DFT results

Within PBEsol, BaSrIrO4 (I4mm) (-1.2% biaxial strain in the (001) plane) is found to have a volume per atom of 14.0 Å³ per atom.

Within PBEsol, MoW3O12 (P4mm) (under biaxial strain of +1.5% in the (001) plane) is found to have a mean biaxial stress (tension positive) of 6.817 GPa.

GeTiCSn (R3m) was studied in r2SCAN, where its DOS within ~0.2 eV of E_F equals 0.617 states/eV per atom and its ⟨v_F⟩ equals 4.687 10⁵ m/s.

SiGe (Pm) was studied in PET-MAD-S 1.6 (machine-learned potential), where its volume per atom equals 21.4 Å³ per atom.

Within LDA, GeSi3C3Sn (Pm) (at 7.5 GPa) is found to have a length of lattice vector a of 5.558 Å, a lattice parameter b of 3.251 Å, a lattice constant c of 5.769 Å, a ρ of 4.963 g/cm³, an average nearest-neighbor distance ⟨d_NN⟩ of 1.942 Å and a minimum first-shell coordination distance d_min of C of 1.842 Å.

Ge2Sn3Si3 (R3m) (at 2 GPa) was studied in PBEsol, where its volume per atom equals 25.2 Å³ per atom.

A 2D sheet of TiNiCdTe4 (biaxial in-plane strain ε = +0.5%) was studied in PBE, where its average nearest-neighbor distance ⟨d_NN⟩ equals 2.757 Å, its distance between the outermost atomic planes equals 10.68 Å, its minimum first-shell coordination distance d_min of Ti equals 2.760 Å and its distance from titanium to the furthest atom in its first coordination sphere equals 2.890 Å.

Within r2SCAN, orthorhombic RuB2 ((001) biaxial strain, ε_∥ = +2.4%, ε_⊥ = 0) is found to have a lowest optical-branch frequency at the BZ center (negative for an imaginary mode) of 127.0 1/cm.

Within PBE, ZnK6Te4 (P6_3mc) (under biaxial strain of +1% in the (0001) plane) is found to have an electron effective mass m* of 0.27 mₑ.

Within PBEsol, zincite (ZnO) (at 2 GPa) (remark: without LO-TO splitting) is found to have an ω_max(Γ) of 542 1/cm. As measured, ZnO (P63mc) at ambient pressure has a highest zone-centre phonon of 551.7 cm⁻¹ (single crystal, 10 K, inelastic neutron scattering).

RuBiO3 (P4mm) (at 5 GPa) was studied in LDA, where its DOS within ~0.2 eV of E_F equals 0.570 states/eV per atom.

Within revTPSS, Mn4Sb3As (P-6m2) is found to have a density of states at the Fermi level of 0.497 states/eV per atom, a degree of spin polarisation around E_F of -3.63 % and a maximum spin magnetic moment on a single atom of 3.341 μ_B.

Within PBE, Ga2YLaO6 (P4/mmm) is found to have a volume per atom of 11.6 Å³ per atom.

GeSi4C5 (I-4m2) (uniaxially strained by +2.4% along [110], zero transverse strain) was studied in GFN1-xTB (tight binding), where its E_strained − E_unstrained equals 6.432 meV atom⁻¹ and its longitudinal stress in uniaxial tension (+) or compression (−) equals 7.423 GPa.

Within PBEsol, WK2O4 (C2/m) (under biaxial strain of +0.8% in the (001) plane) is found to have an orientationally averaged effective hole mass (harmonic average) of 3.143 mₑ, an E_strained − E_unstrained of 0.442 meV atom⁻¹ and a mean biaxial stress (tension positive) of 0.478 GPa.

Sr2Cu3O4Cl2 (I4/mmm) was studied in PBEsol, where its volume per atom equals 16.9 Å³ per atom. In the lab, Sr2Cu3O4Cl2 (I4/mmm) shows a volume of 17.07 Å³/atom (diffraction).